A sheet of SnSiS2Se2 (-1.2% biaxial strain in its plane) was studied in PBEsol+D3(BJ) (remark: doubtful), where its electron affinity equals 5.32 eV.
Ga<sub>2</sub>CS (P3m1) (+1.2% (10-10) biaxial strain) was studied in PET-MAD-S 1.6 (machine-learned potential) (remark: without LO-TO splitting), where its highest zone-center phonon frequency equals 632 cm-1.
Ga<sub>2</sub>AsBi (P3m1) was studied in MACE-MPA-0 (machine-learned potential), where its shear modulus (Hill average) equals 16.75 GPa, its Young's modulus (Hill average) equals 44.40 GPa, its elastic constant C11 equals 63.05 GPa, its elastic constant C12 equals 32.42 GPa, its elastic constant C13 equals 28.14 GPa and its elastic constant C33 equals 78.61 GPa.
Within PET-OMat-S (machine-learned potential), Sr<sub>2</sub>CaMoO<sub>6</sub> (strontium calcium molybdenum oxide) (Fm-3m) (P = 1.5 GPa) is found to have a lowest optical phonon at the zone centre (negative if imaginary) of -174.1 cm⁻¹.
Within PET-OMat-S (machine-learned potential), ordered Cd<sub>0.25</sub>Hg<sub>0.25</sub>Zn<sub>0.5</sub>Te (I-4) is found to have a lowest optical phonon at the zone centre (negative if imaginary) of 33.90 cm⁻¹.
spinel cadmium chromium sulfide was studied in r2SCAN+rVV10, where its net magnetic moment equals 0.86 μB/atom. Measurements on it find a saturation moment per atom of 0.843 μB (spinel).
Within hybrid DFT (HSE06), marcasite-type osmium diphosphide (uniaxial strain ε = -1% along [100]) is found to have a computed band gap of 1.52 eV. As measured, unstrained OsP2 (C18, Pnnm) has a band gap of 1.2 eV.
hexagonal boron nitride (initialized in the P63/mmc phase) was studied in DFT (LDA), where its computed smallest direct gap equals 3.419 eV. As measured, BN (hexagonal layered, P63/mmc) has a smallest direct gap of 6.36 eV (film, 300 K, photocurrent excitation spectroscopy).
cuprite (copper(I) oxide) was studied in GW (G₀W₀@PBE), where its computed band gap equals 1.22 eV. Experimentally, it has a band gap of 2.17 eV (yellow series).
Within DFT (PBE), NbWV<sub>2</sub>O<sub>8</sub> (niobium tungsten vanadium oxide) (P2/m) (uniaxial strain ε = -0.75% along [100]) is found to have a net magnetic moment of 0.34 μB/atom.
Within DFT (PBEsol), monoclinic Cr<sub>3</sub>Te<sub>4</sub> (remark: doubtful: it includes the strain energy of another functional's geometry) is found to have a formation energy of -0.09 eV/atom.
D019 Ti3Ga (P63/mmc) was studied in DFT (PBEsol) (remark: without LO-TO splitting), where its highest zone-center phonon frequency equals 288 cm-1.